Computed values

compound, symmetry, system, theory, remark, result, lab value
a free-standing (100) film of 6 cation layers cut from polar orthorhombic (Pca21) ZrO2, -, "polar axis c, with 3 H2O taken up on each face per 26 Å² cell", r2SCAN+rVV10, not checked against measurements, tensile (+) or compressive (−) surface stress along the cell's 5.06 Å axis 0.01 N/m; surface stress perpendicular to the 5.06 Å cell edge (tensile positive) -1.68 N/m; magnitude of the surface stress fxy (x along the 5.06 Å cell edge) 0.42 N/m, -
L12 scandium trialuminide, -, -, RPBE//rev-vdW-DF2, -, E_form -0.44 eV per atom, "formation enthalpy -174 kJ/mol, or -0.451 eV/atom (L12 ordered cubic, 300 K)"
diamond cubic Si, Fd-3m, "interstitial Ta, net spin 3 μB at charge +2 and 2 μB at charge +1", DD-r2SCAN, the spin is unsure; such values missed their lab check, emission FWHM at 0 K for electron capture in charge state +2 0.11 eV; luminescence band width at 0 K for capture of a hole by the defect with charge +1 0.11 eV, -
the 180° domain wall on (100) in polar orthorhombic (Pca21) Hf0.5Zr0.5O2, -, "with the tetragonal pattern reversed and the polar layers in register, cations ordered in planes that alternate along c, at +1% biaxial strain across the polar axis", HSE06 on r2SCAN+rVV10 geometries, not checked against measurements, "calculated band gap Eg (of a single domain, on the supercell's k-mesh) 5.60 eV; calculated band gap Eg (with the walls, on the supercell's k-mesh) 5.36 eV; valence band maximum relative to that of a single domain 0.22 eV; CBM relative to the single-domain CBM -0.03 eV", -
H/diamond(111) (one H on each outermost C), -, "band of the antisymmetric Mo-O stretch of O bonded to Mo (one mode per cell) at the reacting site after the step C-H* + MoO2Cl2 → C-MoO2Cl* + HCl, 0.9 nm² cell", r2SCAN+rVV10, not checked against measurements; the product may have lower forms, surface-normal component of the infrared intensity per cell 0.0 km/mol, -
Ag_4 cluster adsorbed on the α-cristobalite SiO2(101) surface at a coverage of 4.9 single silanols/nm², -, "lowest form found, unreacted with the surface", HSE06+D3(BJ)//r2SCAN+rVV10, the same calculation in r2SCAN+rVV10 missed its lab check, binding energy per atom relative to isolated adatoms (positive = bound) 1.11 eV; average energy per atom needed to remove all atoms of the cluster from the surface to vacuum as free atoms 1.41 eV; energy cost of dividing into two surface-bound clusters with 2 and 2 atoms 0.74 eV, -
amorphous carbon-doped silicon oxide (SiCOH) with a methyl/Si molar ratio of two thirds (represented by Si27C18O45H54), -, "reaction Si-CH3 + H2 → Si-H + CH4 of one molecule with one Si-CH3 bond, at one 1.83 Å bond picked for a low transition state, with the attacked Si bonded to 3 O and 1 C, and the leaving C to 3 H and 1 Si at angles of 110°, 111° and 113° to the bond", PBE0-D3(BJ) on r2SCAN+rVV10 geometries, "barely checked against measurements; the glass is a bond-switching model; other bonds change too; probably about 0.2 eV too low, to judge by coupled cluster on molecules", transition-state energy relative to the gas-phase molecule and pristine glass 2.83 eV; barrier to reaction from the molecule's energetically most favourable state beside the bond 2.88 eV, -
non-crystalline In-Ga oxide of metal composition In:Ga = 1:1, -, "O atom (bonded to 3 In and 1 Ga; 2.98 Å from the defect) at interstitial H (charge -1; as H on metal; nearest metals Ga at 1.7 Å, In at 2.0 Å, Ga at 3.3 Å, In at 3.3 Å and In at 3.4 Å)", LAK on r2SCAN geometries, such values missed their lab check; a learned potential made the glass; usually not the lowest form at this charge, ¹⁷O quadrupole coupling C_Q (eQV_zz/h) 3.51 MHz, -
gas-phase reaction Rh(iPr-amd)(chd) → Rh(iPr-amd) + chd, -, "chd: 1,3-cyclohexadiene, iPr-amd: N,N'-diisopropylacetamidinato", ωB97M-V//PBE0-D3(BJ), "not checked against measurements; unsure, as CCSD(T) disagrees; a ground state's spin is unsure", bond dissociation enthalpy (BDE) at 298 K 295.1 kJ/mol; reaction free energy at 298 K and 1 bar 235 kJ/mol; reaction free energy at 500 K and 1 bar 193 kJ/mol; reaction free energy at 700 K and 1 bar 151 kJ/mol, -
the reaction C2H6* → C2H5* + H* on Al/Rh-terminated RhAl(110), -, -, RPBE//rev-vdW-DF2, "the reactant is unbound in this method, so this means little", energy barrier for the surface reaction from the adsorbed initial state 1.03 eV, -
dissociative attachment process e + TaH5 → H⁻ + TaH4 in the gas phase, -, -, r2SCAN-D4//ωB97X-D3(BJ), not checked against measurements, 0 K thermochemical threshold energy 2.02 eV, -
h-BN, P63/mmc, "Ta on B's site, with the pure elements as reservoirs", rev-vdW-DF2 with HSE06 band edges, not converged with the cell's size; not checked against measurements, midgap formation energy 6.04 eV; preferred defect charge q with the electron chemical potential at mid-gap 1 e, -